First-principles data

| formula | symmetry | system | measured | functional | remark | result |
|---|---|---|---|---|---|---|
| TiMo2TaSi4 | Pmm2 | -3% [010] uniaxial strain | - | PBEsol | without LO-TO splitting | highest Γ-point phonon frequency 442 1/cm |
| hexagonal Pd2Ge | P-62m | - | - | HISS | - | N(E) within ~0.2 eV of E_F 0.178 states/eV per atom |
| ordered In0.875Al0.125Sb | F-43m | - | - | PET-MAD-S 1.6+D3(BJ) (machine-learned potential) | - | volume per atom 34 Å^3/atom |
| Mg2Zn3CdSe4Te2 | P1 | - | - | PET-OMAD-S (machine-learned potential) | - | volume per atom 26 Å^3/atom |
| FePt2Pd | P4/mmm | - | - | r2SCAN-L | not the ground state | enthalpy of formation -0.2 eV per atom |
| In2BN2As | P3m1 | - | - | r2SCAN | without LO-TO splitting | highest Γ-point phonon frequency 1142 1/cm |
| Cu2IrAg | P4/mmm | - | - | AM05 | - | N(E) within ~0.2 eV of E_F 0.598 states/eV per atom |
| ordered AuBr0.5I0.5 | P42cm | - | - | LDA | - | hole conductivity effective mass (directional harmonic mean) 0.546 m_e |
| La2Rh2Ag | P2/m | biaxial ε_∥ = -2.4%, (001) plane | - | PET-MAD-S 1.6 (machine-learned potential) | - | volume per atom 23 Å^3/atom |
| MgZn2O3 | I4/mmm | at 6 GPa | MgZn2O3 (alloy, P63mc): band gap = 3.99 eV (film, optical transmission) | DD-RSH-CAM | - | calculated E_g 5.0 eV |
| ordered Sr1.5Ca2.5RuN4 | P1 | - | - | AM05 | doubtful: it includes the strain energy of another functional's geometry | mixing energy relative to Ca4RuN4 and Sr4RuN4 in the P-1 structure 15.10 meV per atom |
| Si6GeCSn4 | C2 | +2.4% biaxial strain in the (001) plane, other dimensions held | - | r2SCAN | - | frequency of the lowest Γ-point optical mode (negative values denote imaginary frequencies) 74.37 1/cm |
| In2SnCl2Br2 | C2/m | - | - | SCAN+rVV10 | - | hole conductivity effective mass (directional harmonic mean) 0.738 m_e |
| ordered Rb0.5Na0.5Mg0.25Zn0.75As | Fmm2 | P = 1.5 GPa | - | HSE06 | - | volume per atom 24 Å^3/atom |
| Zn7S4Te3 | R3m | - | - | PBEsol | - | enthalpy of formation -0.6 eV per atom |
| GaAl2N2P | P3m1 | -0.75% [11-20] uniaxial strain | - | r2SCAN | doubtful | direction-averaged Drude plasma frequency 1.623 eV |
| MnGa2S4 | I-4 | +3% biaxial strain in the (001) plane, other dimensions held | - | HSE06 | - | mean distance to the closest neighbouring atom 2.327 Å; shortest center-to-vertex distance in the Ga coordination polyhedron 2.297 Å; distance from gallium to the furthest atom in its first coordination sphere 2.312 Å |
| Ga3AlAs2Sb2 | R3m | +2% uniaxial strain along [1-100] | - | PBEsol | - | frequency of the lowest Γ-point optical mode (negative values denote imaginary frequencies) 38.09 1/cm |
| In3NPSb | P1 | - | - | mTASK | - | N(E) within ~0.4 eV of E_F 0.065 states/eV per atom |
| ScTeSe | P1 | - | - | r2SCAN | - | calculated E_g 0.0 eV |
| Li2ZnGeTe4 | I-42m | - | - | HSE06 | - | volume per atom 30 Å^3/atom |
| CsAgF2 | R-3m | - | - | PBEsol | - | frequency of the lowest Γ-point optical mode (negative values denote imaginary frequencies) 62.69 1/cm; mean clamped-ion dielectric constant 2.318; n_avg (long-wavelength limit, mean over directions) 1.523; birefringence n_∥ − n_⊥ relative to the optic axis 0.013 |
| Mo2GaC MAX phase | P63/mmc | +1% biaxial strain in the (0001) plane | - | HSE06 | - | frequency of the lowest Γ-point optical mode (negative values denote imaginary frequencies) 83.52 1/cm |
| RbRhS2 | P-3m1 | - | - | vdW-DF-cx | - | enthalpy of formation -1.0 eV per atom |
| TaNiP | P-6m2 | - | - | PET-OMat-S (machine-learned potential) | without LO-TO splitting | highest Γ-point phonon frequency 493 1/cm |
| YRh4P3 | P4/mmm | - | - | r2SCAN | - | crystallographic density D_x 8.283 g cm⁻³; mean distance to the closest neighbouring atom 2.421 Å; lattice parameter a 3.950 Å; unit-cell parameter c 7.626 Å; average nearest-neighbor distance at the 16-coordinate Y site 3.064 Å |
| LiClF2 | P63/mmc | - | - | PBEsol | - | volume per atom 13 Å^3/atom |
| W2GeC | P63/mmc | - | - | optB88-vdW | - | K_0 222 GPa |
| ZnAl4As4Se | R3m | - | - | LAK | - | calculated direct band gap 2.547 eV |
| Ba2SH2 | I4/mmm | - | - | HSE06 | - | lattice parameter a 4.069 Å; unit-cell parameter c 13.73 Å; crystallographic density D_x 4.510 g cm⁻³; mean distance to the closest neighbouring atom 2.769 Å |
| Sr2CaIn2As4 | C2/m | - | - | optB88-vdW | - | calculated E_g 0.2 eV |
| Sn2GeS5Se | P3m1 | - | - | TASK | - | electron band mass 0.55 m_e |